Simulation summary

Calculations on the neutral Va_{S} defect (next to 2 Hf and 1 Ti) in HfTiS2Se2 (Pm, monoclinic) (supercell of 24 atoms) with r2SCAN+rVV10 (remark: doubtful) yield an electronic DOS in a window of about ±0.4 eV centered on the Fermi energy of 0.367 states/eV per atom.
With HSE06@PBE, we obtain for the (110) surface of LiAsSe2 (C2/m) (10.8 Å film) (remark: doubtful: the cells may differ in a second way, such as a distortion that only some of them made, so their differences needn't come from the stated change) a calculated band gap of 0.66 eV. As measured, bulk LiAsSe2 (Cc) has a band gap of 1.11 eV (powder).
Calculations on TaMo4(0001) (R-3m, rhombohedral) (18.2 Å thin film) with PBE (remark: doubtful: it includes the strain energy of another functional's geometry) yield a γ_surf of 2.96 J/m2.
Calculations on the neutral Va_{W} defect in Ta2W (P4/mmm, tetragonal) (24-site supercell, μ_W at the W-rich limit) with r²SCAN yield a formation enthalpy of 3.20 eV.
With r2SCAN+D3(BJ)-ATM, we obtain for Ga2AlAs3(100) (Imm2, orthorhombic) (10.0 Å thin film) an electron affinity χ of 4.23 eV.
Calculations on a neutral O vacancy in hexagonal LiO (P63/mmc) (32-atom cell) with PBE yield a displacement d_max of the most displaced host atom of 0.198 Å.
With PBEsol, we obtain for the Ti_{Sc} defect in B2 ScAl (1 out of 16) an energy of substitution of 0.61 eV.
Calculations on BaAl4(100) (I4/mmm, tetragonal) (18.1 Å thin film) with PBEsol yield a mean nearest-neighbour distance of 2.828 Å, a slab thickness between the outermost nuclei of 16.00 Å and a closest atom–atom distance of 2.631 Å.
With r²SCAN, we obtain for BaSr3Zr2Sn2O12 (I4mm, tetragonal) (remark: doubtful) a harmonic average of the effective mass of holes over crystal directions of 1.419 mₑ.
Calculations on Sn2GeSi (P3m1, trigonal) with r²SCAN yield an enthalpy of formation of 0.15 eV atom⁻¹.
With PBEsol, we obtain for B20 NiSi(001) (P2_13, cubic) (6.7 Å thin film) a mean nearest-neighbour distance of 2.298 Å, a slab thickness between the outermost nuclei of 5.302 Å and a closest atom–atom distance of 2.267 Å.
With PBEsol, we obtain for TaMoCN(11-20) (P-6m2, hexagonal) (5.4 Å thin film) a work function Φ of 4.03 eV.
Calculations on SnGe3(11-20) (R3m, rhombohedral) (d_slab = 4.2 Å, hydrogen termination) with r2SCAN+rVV10 (remark: doubtful: it includes the strain energy of another functional's geometry) yield a surface energy referenced to the bulk and molecular H2 of 0.426 J/m2.
Calculations on the (100) surface of TiNbO4 (P-421m) (4.8 Å film) with r²SCAN yield an electronic DOS in a window of about ±0.2 eV centered on the Fermi energy of 0.331 states/eV per atom, a DOS spin polarization near E_F of 85.90 % and a largest atomic spin magnetic moment of 0.361 Bohr magnetons.
Calculations on GaAlO3 (R3c) with PBEsol+D3(BJ) yield an enthalpy of formation of -2.55 eV atom⁻¹.
With PBEsol, we obtain for a thin (111)-oriented layer of Co (ca. 8 Å thick) an a-axis lattice constant of 2.450 Å, a mean nearest-neighbour distance of 2.394 Å and a thickness excluding van der Waals radii of 5.918 Å.